According to r2SCAN meta-GGA, lanthanum zirconium nitride (LaZrN2) [Fd-3m, cubic] has an average volume per atom of 15 A^3/atom.
According to HSE06 hybrid DFT, Co3RhSn3Ge3Te6 [R-3, rhombohedral] has a calculated E_gap of 0.9 eV.
At the r2SCAN meta-GGA level, ThRu3B [Pm-3m] shows a mass density of 11.92 g/cm3, an E_hull (compound itself excluded from the hull) of -70 meV/atom, a cohesive energy per atom of 6.72 eV/atom and a N(EF) of 0.52 per eV per atom.
At the HSE06 hybrid DFT level, magnesium tantalum oxide (MgTa2O4) [Pbcn, orthorhombic] shows a calculated smallest valence-to-conduction band separation at the same k-point of 2.65 eV.
At the r2SCAN meta-GGA level, pyrochlore Dy2Sn2O7 shows a K0 of 190 GPa.
According to HSE06 hybrid DFT, BeSnAsP [Cc, monoclinic] has a net magnetic moment μ of 0.0 μB/atom.
According to r2SCAN+rVV10, Th2As3S [Pmma, orthorhombic] has a width of the energy window where the principal components of Re ε differ in sign of 1.25 eV, a chroma C* of 8, a CIELAB L* of 66, a redness (a*) of 2, a CIE b* of -7 and a lowest plasma energy Ep over electric-field directions of 1.16 eV.
According to r2SCAN+rVV10, Ca3SiO4Br2 [P-1] has a maximum acousto-optic figure of merit M2 for longitudinal waves of 2.79 10⁻¹⁵ s³/kg, a Brillouin figure (n⁷p²/ρv)_max of 112 10⁻⁹ m² s/kg, a mean refractive index change per unit pressure of 7.20 10⁻³ per GPa and a highest photoelastic stress coefficient of 3.91 per TPa.
According to r2SCAN+rVV10, the In4As3P(0 1 0) surface [Pmm2, orthorhombic] has a surface formation energy of 0.7 J/m2.
At the evGW0 level, TlMg2SbO6 [R3, rhombohedral] shows a calculated E_gap of 3.5 eV.
At the GGA-PBEsol level, a (0 0 1)-oriented surface of palladium sulfide (Pd3S) [Cmcm, orthorhombic] shows a surface formation energy of 1.1 J/m2.
According to HSE06 hybrid DFT, mercury cadmium telluride (HgCd3Te4) [P-43m, cubic] has a calculated smallest valence-to-conduction band separation at the same k-point of 1.12 eV. Experiment gives Cd0.75Hg0.25Te (alloy, F-43m) an optical gap of 1.15 eV (film, electrodeposited as x = 0.72, annealed at 300 C with Hg loss, optical absorption).
According to GLLB-SC, β-NaFeO2-type ZnGeN2 has a calculated difference between the direct and fundamental band gaps (GLLB-SC) of 0.00 eV.
At the HSE06+D3 level, magnesium aluminum telluride (MgAl2Te4) [I4/m, tetragonal] shows a ΔEf of -0.6 eV/atom.
According to r2SCAN meta-GGA, scandium niobium oxide (ScNbO4) [I41md, tetragonal] has a mass density of 4.70 g/cm3, an E_hull (compound itself excluded from the hull) of 38 meV/atom and a cohesive energy per atom of 6.96 eV/atom.
At the r2SCAN+U level, Al19CrO30 [P1] shows a ΔEf of -3.3 eV/atom.
At the r2SCAN meta-GGA level, the Hf-Zr-Cu compound HfZrCu2 [Cm, monoclinic] shows a mass density of 9.65 g/cm3, an E_hull (compound itself excluded from the hull) of 35 meV/atom, a cohesive energy per atom of 5.10 eV/atom and a N(EF) of 0.82 per eV per atom.
According to DD-RSH-CAM with spin-orbit coupling, PtGeS [Pca21, orthorhombic] has a calculated bandgap difference (lowest direct − fundamental, DD-RSH-CAM) of 0.55 eV.
According to r2SCAN meta-GGA, 3R-CuAlO2 has a K0 of 188 GPa. Experimentally, it has a bulk modulus of 200 GPa (high-pressure X-ray diffraction).
At the HSE06 hybrid DFT level, Cu3TaTe4 [I-4c2] shows a calculated smallest valence-to-conduction band separation at the same k-point of 1.25 eV.
According to r2SCAN meta-GGA, lanthanum nickel phosphide (LaNi2P2) [I4/mmm, tetragonal] has an average volume per atom of 16 A^3/atom. In experiments on LaNi2P2 (I4/mmm), the volume is 15.47 Å³/atom (diffraction).
According to r2SCAN meta-GGA, strontium calcium vanadium oxide (SrCaV2O6) [Pmn21, orthorhombic] has a mass density of 4.90 g/cm3, an E_hull (compound itself excluded from the hull) of 18 meV/atom, a cohesive energy per atom of 6.04 eV/atom and a N(EF) of 0.28 per eV per atom.
According to r2SCAN meta-GGA, Zn(NH2)Cl [I4mm, tetragonal] has a mass density of 2.37 g/cm3 and a cohesive energy per atom of 3.15 eV/atom.
According to r2SCAN meta-GGA, the (110) surface of Mn2FeGa [Imm2] has an E_vac − EF of 4.2 eV.
At the r2SCAN meta-GGA level, TiPdSn [P63mc] (temperature: 300) shows a direction-averaged phonon thermal conductivity of the isotopically pure crystal at 300 K from the Boltzmann transport equation with r2SCAN of 8.48 W/(m K), a four-phonon contribution to the total scattering rate of heat-carrying phonons at 300 K (BTE, r2SCAN) of 5.7 % and a thermal-conductivity-weighted median phonon mean free path at 300 K from r2SCAN BTE calculations of 82.2 nm.
At the r2SCAN+rVV10 level, In4Ga4GeSiTe8 [P-4] (temperature: 300) shows a maximum directional lattice thermal conductivity at 300 K from the Boltzmann transport equation with r2SCAN of 3.49 W/(m K), a direction-averaged phonon thermal conductivity of the isotopically pure crystal at 300 K from the Boltzmann transport equation with r2SCAN of 3.41 W/(m K), a four-phonon contribution to the total scattering rate of heat-carrying phonons at 300 K (BTE, r2SCAN) of 8.0 %, a thermal-conductivity-weighted median phonon mean free path at 300 K from r2SCAN BTE calculations of 136.3 nm, a r2SCAN phonon thermal conductivity in the a direction at 300 K from Boltzmann transport theory of 3.49 W/(m K) and a b-axis κl at T = 300 K obtained by solving the BTE with the r²SCAN functional of 3.49 W/(m K).
At the r2SCAN+rVV10 level, rubidium bismuth oxide (RbBiO2) [Pbcm, orthorhombic] shows a net magnetic moment μ of 0.0 μB/atom.
At the GGA-PBEsol level, the Hf-Zr-Ir compound Hf2Zr3Ir3 [P63/mcm, hexagonal] shows a net magnetic moment μ of 0.0 μB/atom.
According to the Boltzmann equation for a metal (on r2SCAN's electron-phonon coupling, with PBEsol's spin-orbit correction), Ge3Te4 [R-3m, rhombohedral] (spin-orbit: if heavy) has a phonon-limited electrical resistivity at 300 K of 77.84 μΩ-cm, a r2SCAN electron-phonon resistivity at 300 K in the lowest-resistivity direction, including any SOC correction of 60.99 μΩ-cm, a resistivity along the most resistive direction divided by that along the least resistive (r²SCAN, any spin-orbit correction included) of 2.85, a conduction-electron mean free path at 300 K calculated with r2SCAN plus any correction for spin-orbit interaction of 2.9 nm, a r2SCAN Drude scattering time τ of electrons at 300 K, including any SOC correction of 4.4 fs and a line resistivity at 8 nm linewidth and 300 K (square cross-section, r2SCAN with any spin-orbit coupling correction) of 76.7 μΩ-cm.
According to r2SCAN meta-GGA, titanium aluminum boride (TiAl3B8) [P6/mmm, hexagonal] has a calculated E_gap of 0.0 eV.
According to r2SCAN meta-GGA, a (21-31)-oriented surface of scandium tungsten boride (Sc2WB6) [P6/mmm, hexagonal] has a surface formation energy of 2.9 J/m2.
At the a photodiode's simulation (drift-diffusion, with HSE06's gap and AMSET on r2SCAN's bands) level, magnesium gallium telluride (MgGa2Te4) [Pc, monoclinic] (wavelength: 430, thickness: 400, diameter: 20, bias: 0.8, gap: HSE06, bands: semilocal) shows a PD bandwidth of 20.10 GHz, a QE (λ = 430 nm) of 100 %, a bandwidth-efficiency product (BEP) of 20.10 GHz and a saturation photocurrent per unit area of 2301.0 A/cm².